Calculated properties

Compound & Space group & System & Theory & Relative coherence contribution to the lattice thermal conductivity at room temperature (BTE, machine-learned potential) [%] & 4-phonon scattering normalised by total scattering for heat-transporting modes at room temperature (phonon Boltzmann equation, MLFF) [%] & Phonon mean free path at which the normalized cumulative κL reaches 0.5 (BTE with an MLFF, T = 300 K) [nm] & 300 K lattice thermal conductivity (LTC) along a from the Peierls–Boltzmann equation using a machine-learned potential [W/(m K)] & MLIP-based phonon thermal conductivity in the b direction at room temperature from Boltzmann transport theory [W/(m K)] & Lattice thermal conductivity along the c axis at room temperature (BTE, MLIP) [W/(m K)] & lab value \\
\hline
copper rhodium oxide CuRhO2 & R-3m & temperature: 300 & Boltzmann equation in PET-MAD, on a structure that the potential relaxed and DFT didn't & 0.24 & 22.3 & 54.2 & 47.30 & 47.30 & 49.77 & - \\
BaS (barium sulphide) & P6_3/mmc & temperature: 300 & Boltzmann equation in PET-MAD, on a structure that the potential relaxed and DFT didn't & 2.71 & 6.0 & 19.9 & 3.24 & 3.24 & 4.41 & - \\
Na3MgHgSbO6 & C2 & temperature: 300 & Boltzmann equation in PET-MAD, on a structure that the potential relaxed and DFT didn't & 20.67 & 8.6 & 10.3 & 2.35 & 1.98 & 1.63 & - \\
La4Zn2As2O4Te & I4/mmm & temperature: 300 & Boltzmann equation in PET-MAD, on a structure that the potential relaxed and DFT didn't & 2.90 & 9.0 & 23.0 & 8.54 & 8.54 & 2.60 & - \\
Y2O3 & Ia-3 & temperature: 300 & Boltzmann equation in PET-MAD, on a structure that the potential relaxed and DFT didn't & 7.38 & 2.4 & 119.0 & 12.29 & 12.29 & 12.29 & thermal conductivity = 14.8 W/(m K) (polycrystal, 99.99% dense, 295 K, laser flash), thermal conductivity = 12.8 W/(m K) (295 K) \\
scandium titanium oxide Sc2Ti2O7 & C2/m & temperature: 300, grain: 20 & Boltzmann equation in PET-MAD, on a structure that the potential relaxed and DFT didn't & 8.55 & 10.4 & 32.9 & 7.08 & 6.27 & 6.58 & - \\
copper mercury oxide CuHg3O4 & C2/c & temperature: 300 & Boltzmann equation in PET-OMat, on a structure that the potential relaxed and DFT didn't & 27.00 & 23.0 & 4.2 & 1.17 & 1.15 & 1.28 & - \\
indium gallium aluminum nitride InGaAl2N4 & P-4m2 & temperature: 300 & Boltzmann equation in PET-MAD, on a structure that the potential relaxed and DFT didn't & 0.00 & 3.0 & 187.1 & 118.27 & 118.27 & 52.36 & - \\
palladium tin oxide PdSn3O8 & Cmmm & temperature: 300 & Boltzmann equation in PET-MAD, on a structure that the potential relaxed and DFT didn't & 0.98 & 7.3 & 65.4 & 25.95 & 24.45 & 42.55 & - \\
SnGe3O8 & Cmmm & temperature: 300 & Boltzmann equation in PET-MAD, on a structure that the potential relaxed and DFT didn't & 1.56 & 2.8 & 55.3 & 22.40 & 25.65 & 35.65 & - \\
CdGa2GeN4 & I-42m & temperature: 300 & Boltzmann equation in PET-MAD, on a structure that the potential relaxed and DFT didn't & 0.24 & 4.2 & 238.1 & 45.70 & 45.70 & 42.66 & - \\
ScAsS3 & Pnma & temperature: 300 & Boltzmann equation in PET-MAD, on a structure that the potential relaxed and DFT didn't & 4.46 & 5.4 & 37.9 & 2.66 & 8.77 & 1.65 & - \\